Simulation summary

| Crystal | Symmetry | Case | Theory | Remark | Result | measured |
|---|---|---|---|---|---|---|
| tetragonal SrSbSe2F | P4/nmm | - | HSE06 | doubtful: the gap is so narrow that the bands may be crossed or inverted | computed band gap 0.13 eV | - |
| cubic Ba2HfZrO6 | Fm-3m | at p = 3 GPa | LDA | doubtful | hole mass (harmonic mean over directions) 1.183 m_e | - |
| tetragonal MgMn3Te4 | P-4m2 | - | PBE | doubtful: it includes the strain energy of another functional's geometry | energy of formation -0.29 eV/atom | - |
| antifluorite Li2S | Fm-3m | biaxial ε_∥ = -1%, (001) plane | PBEsol | without LO-TO splitting | top optical phonon 397 cm-1 | unstrained Li2S (Fm-3m): highest zone-centre phonon 373 cm⁻¹ (powder, Raman spectroscopy) |